Simulation summary

Task: estimate the GGA-PBE result for an aluminum substitutional on zinc (AlZn) (site 2 of 8) in S7SeZn8 [Pm] (12.5% Al substitution).
Answer: length of lattice vector a 6.735 angstrom, cell parameter along the b axis 3.948 angstrom, c-axis length 12.63 angstrom, average of the 4 shortest interatomic distances from the doping site 2.327 angstrom and volume change per atom 2.189 %

Task: estimate the rVV10 result for an arsenic substitutional on selenium (AsSe) in Mo3Se2Te6W [Imm2] (1/4 substitution).
Answer: substitution energy 1.14 eV

Task: estimate the r²SCAN result for the (11-20) surface plane of hexagonal-diamond germanium [P6_3/mmc] (H-capped slab of thickness 6.0 Å).
Answer: conduction band minimum below the vacuum level 2.84 eV

Task: estimate the GGA-PBEsol result for a slab cut parallel to the (001) plane of CsCl (caesium chloride) (≈14-Å-thick layer).
Answer: conduction band minimum below the vacuum level 1.09 eV

Experimentally, S (Fddd) has a volume of 25.52 Å³/atom (diffraction).
Task: estimate the MACE-MPA-0+D3(BJ) (machine-learned potential) result for S (sulphur) [P3_121] (remark: doubtful: it relaxed to a cell whose proportions differ from the given one's by over 8%).
Answer: average volume per atom 27.0 Å3/atom

Q: What does GGA-PBEsol give for the (100) surface of In3P2Sb [I-4m2] (4.3 Å film)?
A: The ionization energy is 4.74 eV.

Task: estimate the PET-MAD-S 1.6 (machine-learned potential) result for the (100) surface plane of GePdPtSi [Pmn2_1] (7.2 Å slab).
Answer: surface energy σ 1.39 J m-2

Q: What does GGA-PBEsol give for the (11-20) surface of InAlNSb [P3m1] (5.8 Å film)?
A: The computed bandgap is 0.00 eV.

Q: What does GGA-PBEsol give for the (001) surface of rock-salt LaS [Fm-3m] (8.7 Å film)?
A: The avg. NN distance rNN is 2.825 angstrom, the slab thickness between the outermost nuclei is 6.048 angstrom and the shortest interatomic distance is 2.739 angstrom.

Q: What does GGA-PBEsol give for the (010) surface plane of NbSi8TaW2 [Cmm2] (8.0 Å slab)?
A: The electron work function is 4.34 eV.

In the lab, Ti2N (P42/mnm) shows a volume of 12.37 Å³/atom (diffraction).
Q: What does PET-OMat-S (machine-learned potential) give for anti-rutile dititanium nitride?
A: The average volume per atom is 12.4 Å3/atom.

Q: What does LDA give for Al3In3PSb5 [Cm]?
A: The formation energy per atom is -0.14 eV atom⁻¹.

Q: What does GGA-PBEsol give for the (11-20) surface of FePtSi4 [R-3m] (3.8 Å film) (remark: doubtful)?
A: The electron work function is 4.78 eV.

Task: estimate the revTPSS result for the (11-20) surface plane of Al2AsP [R3m] (9.9 Å slab).
Answer: ionization energy 5.55 eV

In experiments on MgO2Zn (alloy, P63mc), the band gap is 4.5 eV (film).
Q: What does HSE06@PBE give for MgO2Zn [R-3m]?
A: The computed Eg (direct) is 4.852 eV.

Q: What does r²SCAN give for GeSiTi2 [P2/m] (remark: doubtful: it includes the strain energy of another functional's geometry)?
A: The formation energy per atom is -0.50 eV atom⁻¹.